Computed values

We ran mBEEF on cubic InIrRuHf (F4̄3m) and found that its average volume per atom is 16.2 Å3/atom. When CuPtAsS2 (Cmc21) is measured, the volume is 17.45 Å³/atom (diffraction). We ran PET-MAD-S 1.6 (machine-learned potential) on orthorhombic CuPtAsS₂ (Cmc2₁) and found that its average volume per atom is 17.6 Å3/atom. When tetragonal AgCu₃Ca₈ (P422) is calculated with DFT-r2SCAN, the average volume per atom is 29.2 Å3/atom. When orthorhombic Ni₄FeMn (Pmmm) is calculated with MACE-MPA-0 (machine-learned potential), the average volume per atom is 11.5 Å3/atom. When Mg6Pd2Ga (P-3m1) is calculated with TM, the average volume per atom is 17.7 Å3/atom. We ran DFT (LDA) on trigonal Al₃NbTi₂ (P3̄m1) and found that its average volume per atom is 15.7 Å3/atom. When orthorhombic BrCl (Cmcm) (-1% biaxial strain in the (100) plane) is calculated with PBEsol+D4 (remark: doubtful: it relaxed to a cell whose proportions differ from the given one's by over 8%), the average volume per atom is 27.0 Å3/atom. When tetragonal InZn₂AgO₄ (I4̄2m) is calculated with DFT (LDA), the average volume per atom is 13.2 Å3/atom. We ran PET-MAD-S 1.6+D3(BJ) (machine-learned potential) on tetragonal HfSn₃O₈ (P4̄m2) (at 2.5 GPa) and found that its average volume per atom is 13.5 Å3/atom. When Mg3CdZn2Se6 (P1) is calculated with vdW-DF2, the average volume per atom is 27.7 Å3/atom. When orthorhombic MgCdSSe (Pmm2) is calculated with DFT-PBEsol, the average volume per atom is 25.3 Å3/atom. We ran MN15 on monoclinic LuAcNa₂Se₄ (P2/m) (remark: doubtful: the cell isn't fully relaxed) and found that its average volume per atom is 27.3 Å3/atom. We ran DFT-PBEsol on monoclinic InNa₅O₄ (P2/m) and found that its average volume per atom is 13.1 Å3/atom. We ran DFT (LDA) on kesterite-type ZnCu₂GeS₄ and found that its average volume per atom is 17.8 Å3/atom. When tetragonal ordered W₀.₅Mo₀.₅Si₂ (P4/mmm) is calculated with PET-OMat-S (machine-learned potential), the average volume per atom is 13.6 Å3/atom. When tetragonal In₄Rb (I4/mmm) is calculated with PET-MAD-S 1.6 (machine-learned potential), the average volume per atom is 30.9 Å3/atom. We ran DFT-PBEsol on LaAg2GaS4 (I-4) and found that its average volume per atom is 24.2 Å3/atom. When tetragonal Hg₂GeSnBi₄ (I4̄) is calculated with DFT-HSE06, the average volume per atom is 36.6 Å3/atom. When trigonal AlGa₃P₂As₂ (P3m1) (+0.8% uniaxial strain along [1-100]) is calculated with GFN1-xTB (tight binding), the average volume per atom is 22.8 Å3/atom. When orthorhombic GaRhS (Pmn2₁) (-2% uniaxial strain along [010]) is calculated with DFT-PBEsol, the average volume per atom is 15.7 Å3/atom. When triclinic ordered Al₀.₅Ga₁.₅S₃ (P1) is calculated with DFT-r2SCAN, the average volume per atom is 22.0 Å3/atom. We ran DFT (LDA) on trigonal Sn₂TeS₆ (P3̄1m) and found that its average volume per atom is 22.2 Å3/atom. When RuW2AlN4 (P3m1) is calculated with DFT-r2SCAN, the average volume per atom is 11.4 Å3/atom. When tetragonal ULi₃O₄ (I4/mmm) (+3% uniaxial strain along [100]) is calculated with HISS, the average volume per atom is 10.5 Å3/atom.